{"formula": "CaMg2N2", "sg": "P-3m1", "xc": "PET-OMat-S+D3(BJ) (machine-learned potential)", "mean lattice thermal conductivity at 300 K [W/(m K)]": 16.28, "lattice thermal conductivity across the c axis at 300 K [W/(m K)]": 17.50, "lattice thermal conductivity along the c axis at 300 K [W/(m K)]": 13.86, "mean lattice thermal conductivity at 300 K with a single isotope of each element [W/(m K)]": 16.79}
{"formula": "rock-salt SrTe", "sg": "Fm-3m", "case": "-3% uniaxial strain along [001], other dimensions held", "xc": "HSE06@PBE", "calculated band gap [eV]": 2.27, "observed": "unstrained SrTe (Fm-3m): smallest direct gap = 3.6 eV (optical spectroscopy)"}
{"formula": "B2 CoAl", "sg": "Pm-3m", "xc": "LDA", "volume [Å³ per atom]": 10.8}
{"formula": "β-SiC", "case": "uniaxially strained by -1% along [110]", "xc": "LDA", "hole mass (harmonic mean over directions) [m_e]": 0.523, "energy relative to the unstrained cell [meV/atom]": 1.557, "uniaxial stress, positive in tension [GPa]": -4.989, "observed": "unstrained SiC (3C, F-43m): hole mass = 0.45 m_e"}
{"formula": "Na2PbO2", "sg": "I4/mmm", "case": "at the lattice parameters of Na2HgO2", "xc": "PBEsol", "mean distance to the nearest neighbour [Å]": 2.140, "mean distance from the Pb site to its 2 nearest neighbours [Å]": 2.091}
{"formula": "zircon-type LuAsO4", "xc": "PET-OMAD-S (machine-learned potential)", "bulk modulus [GPa]": 118}
{"formula": "rock-salt CaSe", "xc": "B3PW91", "calculated smallest direct gap [eV]": 4.707, "observed": "smallest direct gap = 4.9 eV (at an unstated temperature)"}
{"formula": "CoPtNiAl3", "sg": "P4mm", "xc": "PBEsol", "density [g/cm³]": 8.768, "mean distance to the nearest neighbour [Å]": 2.496, "lattice constant a [Å]": 2.839, "lattice constant c [Å]": 9.252, "mean distance from the Co site to its 14 nearest neighbours [Å]": 2.646}
{"formula": "A15 Ta3Si", "xc": "LDA", "calculated band gap [eV]": 0.00, "observed": "band gap = 0 eV (A15, a metal, no gap)"}
{"formula": "Ca2AsCl", "sg": "R-3m", "xc": "HSE06@PBE", "calculated smallest direct gap [eV]": 2.147}
{"formula": "2H-Ag", "case": "+0.5% equibiaxial strain in (0001)", "xc": "PBEsol", "resistivity times mean free path, ρλ (in the basal plane) [10⁻¹⁶ Ω m²]": 7.956, "resistivity times mean free path, ρλ (along c) [10⁻¹⁶ Ω m²]": 8.697, "mean in-plane stress, positive in tension [GPa]": 0.943}
{"formula": "rock-salt HfN", "xc": "revPBE", "density of states within about 0.4 eV of the Fermi level [states/eV per atom]": 0.288}
{"formula": "perovskite KZnF3", "sg": "Pm-3m", "case": "at 6 GPa", "xc": "PBEsol", "bulk modulus [GPa]": 108, "observed": "KZnF3 (perovskite, Pm-3m) at ambient pressure: bulk modulus = 79.97 GPa (295 K, adiabatic, ultrasonic pulse)"}
{"formula": "KAlGe", "sg": "P4/nmm", "xc": "PBEsol", "volume [Å³ per atom]": 25.0}
{"formula": "AuIn2", "sg": "Fm-3m", "case": "-3% equibiaxial strain in (001)", "xc": "PBEsol", "remark": "doubtful", "energy relative to the unstrained cell [meV/atom]": 9.855}
{"formula": "nickeline (NiAs)", "sg": "P6_3/mmc", "case": "pressurized to 5 GPa", "xc": "PBEsol", "lowest optical phonon at the zone centre (negative if imaginary) [cm⁻¹]": 125.5}
{"formula": "ScGaN2", "sg": "P3m1", "case": "under biaxial strain of +3% in the (0001) plane, other dimensions fixed", "xc": "PET-OMat-S (machine-learned potential)", "energy relative to the unstrained cell [meV/atom]": 23.58, "mean in-plane stress, positive in tension [GPa]": 8.904}
{"formula": "TiZr2NbN4", "sg": "P-6m2", "case": "on the lattice of HfZr2NbN4", "xc": "PBEsol", "calculated band gap [eV]": 0.00}
{"formula": "AgSb", "sg": "P3m1", "xc": "PBEsol", "density [g/cm³]": 8.749, "mean distance to the nearest neighbour [Å]": 2.891, "lattice constant a [Å]": 3.174, "lattice constant c [Å]": 9.992, "mean distance from the Sb site to its 12 nearest neighbours [Å]": 3.248}
{"formula": "VNbCS", "sg": "R3m", "xc": "PBEsol", "remark": "without LO-TO splitting", "highest zone-center phonon [cm⁻¹]": 676}
{"formula": "AgPb3", "sg": "Pm-3m", "xc": "PBE", "bulk modulus [GPa]": 46}
{"formula": "defect chalcopyrite ZnGa2S4", "sg": "I-4", "xc": "HSE06@PBE", "calculated smallest direct gap [eV]": 3.523}
{"formula": "Ba4Cl5F3", "sg": "P-43m", "xc": "LDA", "remark": "doubtful: the cell and its end members may not have kept one structure", "energy of mixing from BaF2 and BaCl2 in the Fm-3m structure [meV/atom]": 162.6}
{"formula": "KAsS2", "sg": "R-3m", "xc": "PBE", "remark": "without LO-TO splitting", "highest zone-center phonon [cm⁻¹]": 271}
{"formula": "fluorite CdF2", "sg": "Fm-3m", "case": "pressurized to 5 GPa", "xc": "PBEsol", "elastic constant C44 [GPa]": 26.08, "Poisson's ratio (Hill average)": 0.378, "longitudinal speed of sound in a polycrystal [km/s]": 5.230, "transverse speed of sound in a polycrystal [km/s]": 2.317, "elastic Debye temperature [K]": 334.9, "observed": "CdF2 (cubic, Fm-3m) at ambient pressure: C44 = 21.8 GPa; CdF2 (fluorite, Fm-3m) at ambient pressure: Poisson's ratio = 0.36 (295 K, Hill average of single-crystal constants, ultrasonic pulse), longitudinal speed of sound = 4.829 km/s (295 K, Hill average of single-crystal constants, ultrasonic pulse), transverse speed of sound = 2.26 km/s (295 K, Hill average of single-crystal constants, ultrasonic pulse), Debye temperature = 322.7 K (295 K, from elastic constants, Hill average of single-crystal constants, ultrasonic pulse)"}
{"formula": "theta-TaN", "sg": "P-6m2", "case": "+2.25% uniaxial strain along [1-100]", "xc": "PET-OMat-S (machine-learned potential)", "volume [Å³ per atom]": 11.1, "observed": "unstrained TaN (P-6m2): volume = 10.78 Å³/atom (diffraction)"}
{"formula": "Li3Ga2", "sg": "R-3m", "xc": "PBEsol", "resistivity from phonons at 300 K (in the basal plane) [μΩ cm]": 10.51, "resistivity from phonons at 300 K (along c) [μΩ cm]": 14.65, "electron-phonon coupling constant λ": 0.343, "electrons' mean free path at 300 K [nm]": 13.37}
{"formula": "rutile SnO2", "sg": "P4_2/mnm", "xc": "PBEsol", "calculated band gap [eV]": 0.92, "observed": "band gap = 3.54 eV"}
{"formula": "InAlSb2", "sg": "P-4m2", "case": "-1.5% biaxial strain in the (001) plane", "xc": "PBEsol", "lattice constant a [Å]": 4.420, "lattice constant c [Å]": 6.423, "density [g/cm³]": 5.099, "mean distance to the nearest neighbour [Å]": 2.703, "shortest distance from In to its first shell of neighbours [Å]": 2.793, "longest distance from In to its first shell of neighbours [Å]": 2.793}
{"formula": "CaF2-type PtGa2", "case": "pressurized to 6 GPa", "xc": "PBEsol", "remark": "doubtful", "phonon-limited resistivity at 300 K [μΩ cm]": 10.8, "observed": "PtGa2 (Fm-3m) at ambient pressure: resistivity = 19.05 μΩ cm (single crystal, 293 K, four-probe)"}
{"formula": "SrMgGe", "sg": "P-6m2", "xc": "PBEsol", "elastic constant C13 [GPa]": 20.39, "elastic constant C33 [GPa]": 40.02, "elastic constant C44 [GPa]": 20.13, "Drude plasma energy (mean over directions) [eV]": 1.984, "Drude plasma energy (in the basal plane) [eV]": 1.843, "Drude plasma energy (along c) [eV]": 2.239}
{"formula": "A-type Y2O3", "sg": "P-3m1", "xc": "PBEsol", "formation energy [eV per atom]": -3.65, "observed": "Y2O3 (cubic, Ia-3): formation enthalpy = -1905 kJ/mol (298 K)"}